| formula | symmetry | system | experiment | functional | result |
|---|---|---|---|---|---|
| AlIn2PSb2 | P3m1 | - | - | DFT-PBEsol | lattice constant a 4.355 Å; lattice constant c 10.80 Å |
| MgTa2O6 | P42/mnm | (001) surface, 13.8 Å film | MgTa2O6 (P42/mnm): optical gap 4.28 eV (at an unstated temperature, from the absorption edge in transmission, on a single crystal) | HSE06@PBE | theoretical band gap 4.69 eV |
| Ta2ZrC3 | P-3m1 | (10-10) surface plane, film thickness 8.3 Å | - | DFT-r2SCAN | surface energy 3.72 J/m² |
| ordered WS1.5Se0.5 | P3m1 | neutral vacancy on the W sublattice (V_W) (next to 3 S and 3 Se), pure-element reservoirs, 24-atom supercell | - | PBE+D3(BJ) | formation energy 5.39 eV |